CaAl2P2 [R-3m, rhombohedral] was studied in PBEsol (remark: doubtful: the gap is so narrow that the bands may be crossed or inverted), where its theoretical minimum direct band gap equals 1.597 eV.
Cs2PdF3Br [Amm2] (-2.25% biaxial strain in the (001) plane, other dimensions held) was studied in PBEsol, where its theoretical minimum direct band gap equals 1.536 eV.
Within PBEsol, Ti2N2S [Cmc2_1, orthorhombic] (+1% uniaxial strain along [001]) is found to have a theoretical minimum direct band gap of 1.392 eV.
CaBiSbB2O7 [R3, rhombohedral] was studied in SCAN, where its theoretical minimum direct band gap equals 3.097 eV.
Li2SiSeO6 [R3, rhombohedral] was studied in r2SCAN, where its theoretical minimum direct band gap equals 4.227 eV.
Rb2I3BrF2 [I4mm] (on the lattice of Cs2I3BrF2) was studied in HSE06, where its theoretical minimum direct band gap equals 2.365 eV.
When Cu3N (Pm-3m) is measured, the smallest direct gap is 2.15 eV (film, direct, activated reactive evaporation). cubic Cu3N (+1.6% biaxial strain in the (110) plane) was studied in HSE06, where its theoretical minimum direct band gap equals 1.581 eV.
ordered Hf0.75Ti0.25S1.25Se0.75 [P3m1, trigonal] was studied in HSE03, where its theoretical minimum direct band gap equals 0.633 eV.
Within HSE06, Na5CuN2 [I4/mmm, tetragonal] (at 2 GPa) (remark: doubtful) is found to have a theoretical minimum direct band gap of 0.769 eV.
Hf2Ti2S5Se3 [Pm] was studied in HSE06+D3, where its theoretical minimum direct band gap equals 0.687 eV.
LiZrRhSn [F-43m, cubic] was studied in M06-SX, where its theoretical minimum direct band gap equals 2.513 eV.
When MoO3 (orthorhombic alpha-MoO3, Pnma) is measured, the smallest direct gap is 3.2 eV (nanostructure, diffuse reflectance spectroscopy). MoO3 [Cmcm, orthorhombic] was studied in HSE06, where its theoretical minimum direct band gap equals 1.885 eV.
Within HSE06, K2ZnCl2Br2 [I4/mmm, tetragonal] is found to have a theoretical minimum direct band gap of 4.219 eV.
Within HSE06, Sn2MgO3 [Pmn21] (+2% biaxial strain in the (001) plane) is found to have a theoretical minimum direct band gap of 2.256 eV, a hole effective mass (harmonic mean over directions) of 0.604 m_0 and a median of the optical transition energies of 4.987 eV.
Within HSE06, Sr3CaO4 [Pm-3m] is found to have a theoretical minimum direct band gap of 4.862 eV and a hole effective mass (harmonic mean over directions) of 0.880 m_0.
CdIn2SiO6 [R3, rhombohedral] (+4.5% uniaxial strain along [0001]) was studied in GW (G0W0 from r2SCAN), where its theoretical minimum direct band gap equals 2.662 eV.
Within rev-vdW-DF2, PbCdSe2 [P6_3mc, hexagonal] is found to have a theoretical minimum direct band gap of 1.088 eV.
Within r2SCAN+rVV10, C32H16B2Co2O8 [P-1, triclinic] (+3.6% uniaxial strain along [100], other dimensions held) (remark: doubtful: the cell isn't fully relaxed) is found to have a theoretical minimum direct band gap of 2.016 eV.
HfSnPtS6 [P-31c] was studied in sX-LDA, where its theoretical minimum direct band gap equals 1.823 eV.
Experiment gives Ga0.5In0.5P (alloy, F-43m) a band gap of 1.9 eV (298 K, direct, random alloy (disordered Ga/In)). Within evGW0@PBEsol, ordered Ga0.5In0.5P [P3m1, trigonal] is found to have a theoretical minimum direct band gap of 1.497 eV.
La3Cu3Bi4 [I-43d, cubic] was studied in GW (G0W0 from r2SCAN), where its theoretical minimum direct band gap equals 0.708 eV.
Within PBE0, HfZrSnS3Se3 [Cm, monoclinic] is found to have a theoretical minimum direct band gap of 2.234 eV and a median of the optical transition energies of 5.878 eV.
Within GLLB-SC, C6H14Se5 [C2] (at 3 GPa) is found to have a theoretical minimum direct band gap of 4.741 eV.
Measurements on unstrained Ag3AsO4 (P-43n) find a band gap of 1.6 eV (powder). Ag3AsO4 [R3c, rhombohedral] (+0.5% uniaxial strain along [11-20]) was studied in SCAN, where its theoretical minimum direct band gap equals 0.397 eV.